According to GGA-PBEsol, PbMgSSe (space group P4/mmm) has an incompressibility of 60 GPa.
According to Stillinger-Weber (force field), Cd8S2Se3Te3 (space group Pm) has an incompressibility of 50 GPa.
At the PET-OMat-S (machine-learned potential) level, Fe4SbAs (space group P4mm) shows an incompressibility of 106 GPa.
According to PBE+D3(BJ), bismuth monotelluride (space group R-3m) has an incompressibility of 50 GPa.
According to PET-OMat-S (machine-learned potential), TaNbC2 (space group P-6m2) has an incompressibility of 228 GPa.
At the PBE+D3 level, CsCuCl3 (space group Pm-3m) shows an incompressibility of 38 GPa. In the lab, CsCuCl3 (distorted hexagonal perovskite, P6522) shows a bulk modulus of 17 GPa (300 K, synchrotron powder XRD in diamond anvil cell).
At the MACE-MPA-0 (machine-learned potential) level, Ir4Ni4Ge3Si5 (space group Pm) shows an incompressibility of 167 GPa.
At the SevenNet-0 (machine-learned potential) level, PtPdFe2 (space group C2/m) shows an incompressibility of 176 GPa.
At the r²SCAN level, beta-germanium monotelluride shows an incompressibility of 52 GPa. Measurements on GeTe (R3m) find a bulk modulus of 49.9 GPa.
At the MACE-MPA-0 (machine-learned potential) level, MgMnTe2 (space group Cm) shows an incompressibility of 38 GPa.
At the PET-OMat-S (machine-learned potential) level, InAl6 (space group C2/m) shows an incompressibility of 57 GPa.
According to PET-OMat-S (machine-learned potential), Ag11CuSn4 (space group Amm2) has an incompressibility of 73 GPa.
At the MACE-MPA-0 (machine-learned potential) level, ScNbO4 (space group Cmmm) shows an incompressibility of 173 GPa.
According to BLYP, In2VCS (space group P-6m2) has an incompressibility of 58 GPa.
At the PET-OMat-S (machine-learned potential) level, CsZnBr3 (space group P63/mmc) shows an incompressibility of 12 GPa.
According to DFT-LDA, SbBiSe2Te (space group R3m) has an incompressibility of 49 GPa. When SbBiSe2Te (alloy, R-3m) is measured, the bulk modulus is 46.5 GPa (high-pressure X-ray diffraction).
According to GGA-PBEsol, ScInN2 (space group P4/mmm) has an incompressibility of 189 GPa.
According to PET-MAD-S 1.6+D3(BJ) (machine-learned potential), hexagonal gallium(III) nitride has an incompressibility of 193 GPa. When it is measured, the bulk modulus is 188 GPa (hexagonal).
At the GGA-PBEsol level, MnSe (space group P63/mmc) shows an incompressibility of 54 GPa.
According to GFN1-xTB (tight binding), Al6P5As (space group Cm) has an incompressibility of 69 GPa.
According to DFT-LDA, In4AlP4As (space group Imm2) has an incompressibility of 72 GPa.
According to GGA-PBEsol, InGa5Sc2N8 (space group P-42m) has an incompressibility of 167 GPa.
According to MACE-MPA-0 (machine-learned potential), nickel monosulfide (space group R-3m) has an incompressibility of 136 GPa. In the lab, NiS (NiAs type, P63/mmc) shows a bulk modulus of 156 GPa (isothermal, powder XRD).
According to PET-OMat-S+D3(BJ) (machine-learned potential), Sc4InN5 (space group I4/m) has an incompressibility of 200 GPa.